{"formula": "ReNb2ZrS8", "sg": "#156", "case": "+0.8% isotropic strain within the (0001) plane", "xc": "v2-sregTM", "density of states within about 0.4 eV of the Fermi energy [states/eV per atom]": 0.603, "spin polarisation in the vicinity of the Fermi level [%]": 0.73, "largest local spin magnetic moment μ_spin [μ_B]": 0.274}
{"formula": "Cu2BaAs2", "sg": "#129", "xc": "AM05", "density of states within about 0.2 eV of the Fermi energy [states/eV per atom]": 0.380}
{"formula": "IrBa2H5", "sg": "#107", "xc": "MS1", "computed Eg [eV]": 0.43}
{"formula": "SiC (silicon carbide)", "sg": "#156", "case": "uniaxially strained by +1.5% along [11-20]", "xc": "Vashishta (force field)", "mean atomic volume [Å3/atom]": 10.4, "expt.": "unstrained SiC (R3m): volume = 10.35 Å³/atom (diffraction)"}
{"formula": "Ag3LiPd2Y6", "sg": "#107", "xc": "DFT (LDA)", "density of states within about 0.4 eV of the Fermi energy [states/eV per atom]": 0.806}
{"formula": "BeMgGe2As4", "sg": "#82", "xc": "DFT-PBEsol", "harmonic average of the effective mass of holes over crystal directions [m₀]": 0.157, "G_VRH [GPa]": 34.45, "E_Hill [GPa]": 87.88, "C11 [GPa]": 95.02, "C12 [GPa]": 49.29}
{"formula": "AlTa2C", "sg": "#160", "case": "same cell size and shape as V2AlC", "xc": "DFT-r2SCAN", "ab-plane electron-phonon resistivity at room temperature [μΩ cm]": 5.639, "e-ph resistivity at room temperature (I ∥ c) [μΩ cm]": 29.26, "λep": 0.238, "mean free path le of conduction electrons at room temperature [nm]": 17.58, "expt.": "unstrained AlTa2C (P63/mmc): resistivity = 25.6 μΩ cm (ceramic)"}
{"formula": "ordered Zn0.5Hg0.5S", "sg": "#156", "xc": "PBEsol+U+D4", "G_VRH [GPa]": 21.32, "E_Hill [GPa]": 58.05, "C11 [GPa]": 92.55, "C12 [GPa]": 53.37, "C13 [GPa]": 52.38}